Simulation summary

trigonal Al1 Ga3 In2 P6 in P3m1, No. 156 | PBE+D3(BJ) | volume: 22.4 Å3/atom
tetragonal Pt6 Sn1 Zn1 in P4/mmm, No. 123, ε_[001] = -1.2%, uniaxial | PBEsol | volume: 15.3 Å3/atom
tetragonal Co1 Cu2 in I4/mmm, No. 139, biaxially strained by +2% in the (110) plane, cell otherwise fixed | PBEsol | computed bandgap energy: 0.00 eV
AlB2-type tantalum diboride, under an applied pressure of 4 GPa | MACE-MPA-0 (machine-learned potential) | volume: 9.1 Å3/atom; vs expt.: TaB2 (P6/mmm) at ambient pressure: volume = 8.90 Å³/atom (diffraction)
rhombohedral La2 Mn1 O6 V1 in R$\bar{3}$, No. 148 | PET-OMat-S (machine-learned potential) (remark: without LO-TO splitting) | highest-frequency Γ mode without LO–TO splitting: 636 cm⁻¹
15R-zinc sulfide in R3m, No. 160 | PBEsol | computed bandgap energy: 2.11 eV; vs expt.: ZnS (phase not stated): band gap = 3.6 eV (300 K)
trigonal C2 Hf1 Si1 V2 in P3m1, No. 156, under biaxial strain of -2.4% in the (0001) plane | AM05 | density of states N(E) averaged over approximately E$_{F}$ ± 0.2 eV: 0.722 states/eV per atom
monoclinic Al1 Ga1 P2 in Cm, No. 8 | PBE | volume: 20.9 Å3/atom
Co2NiAg in R3m | MACE-MPA-0 (machine-learned potential) | formation energy: 0.21 eV atom⁻¹
SnS2 in Pa-3 | PBE+D3(BJ) | volume: 21.0 Å3/atom
trigonal Hf1 N6 Ti2 W3 in P3m1, No. 156 | PBE (remark: doubtful: it includes the strain energy of another functional's geometry) | formation energy: -0.80 eV atom⁻¹
monoclinic Cd1 O2 Zn1 in Cm, No. 8 | r²SCAN | unit-cell parameter a: 12.50 Å | b-axis lattice constant: 3.395 Å | c: 8.183 Å | density: 6.212 g/cc | average nearest-neighbor distance ⟨d$_{NN}$⟩: 2.043 Å | conventional unit cell angle β: 104.4 degrees